{"compound": "Nb4InC3", "space_group": "P63/mmc", "method": "r2SCAN", "incompressibility [GPa]": 218}
{"compound": "NiSi2Tm(001) surface", "space_group": "Cmcm, #63", "system": "spin polarisation off", "method": "r2SCAN", "work function Φ [eV]": 4.23}
{"compound": "Se2TeZn3(010) surface", "space_group": "Cc, #9", "method": "r2SCAN+rVV10", "ionization energy [eV]": 5.74}
{"compound": "Ga2Te5", "space_group": "I4/m, #87", "method": "r2SCAN+rVV10", "crystal density [g/cm3]": 5.87, "formation energy ΔEcp relative to the most competing phases [meV atom⁻¹]": -15, "E_coh per atom [eV atom⁻¹]": 2.94, "measured": "density 5.85 g/cm³ (tetragonal)"}
{"compound": "Nb6Zn7(01-12) surface", "space_group": "R-3m, #166", "method": "r2SCAN", "surface energy γ [J m⁻²]": 2.13}
{"compound": "C49 HfSi2", "space_group": "Cmcm", "system": "no spin", "method": "r2SCAN", "volume per atom [Å³/atom]": 16.2, "measured": "HfSi2 (Cmcm): volume 16.23 Å³/atom (diffraction)"}
{"compound": "2H-Se2W", "space_group": "P63/mmc, #194", "method": "r2SCAN+D4", "shear modulus G [GPa]": 36, "tensile modulus [GPa]": 86, "measured": "Se2W (P63/mmc): Young's modulus 258.6 GPa (monolayer)"}
{"compound": "S3TaTl", "space_group": "Pnma, #62", "method": "r2SCAN+rVV10", "incompressibility [GPa]": 40}
{"compound": "HfO6Si2", "space_group": "C2/c, #15", "system": "N interstitial", "method": "r2SCAN", "remark": "with one O atom pushed out of its site", "volume change on inserting one N atom [Å^3]": 9.1}
{"compound": "Ba5Nb5O17", "space_group": "Immm, #71", "system": "neutral vacancy on the O sublattice", "method": "PBEsol", "change in total cell magnetization due to one vacancy [μB]": 0.00}
{"compound": "Nb2NiAs", "space_group": "P21/m", "system": "(100) surface", "method": "RPBE", "non-dissociative H2O adsorption energy with the RPBE functional [eV]": -0.37}
{"compound": "AlErY", "space_group": "Pnma, #62", "method": "r2SCAN", "volume per atom [Å³/atom]": 26.0}
{"compound": "TiNiSi-type LaPtSn(100) surface", "method": "r2SCAN+rVV10", "work function Φ [eV]": 2.51}
{"compound": "GePd2(111) surface", "space_group": "I4/mmm, #139", "method": "r2SCAN", "surface energy γ [J m⁻²]": 1.14}
{"compound": "SiTi2(201) surface", "space_group": "I4/mcm, #140", "method": "LDA", "surface energy γ [J m⁻²]": 2.66}
{"compound": "Ca2PbSnTe4", "space_group": "P4/mmm", "method": "r2SCAN+rVV10", "volume per atom [Å³/atom]": 32.6}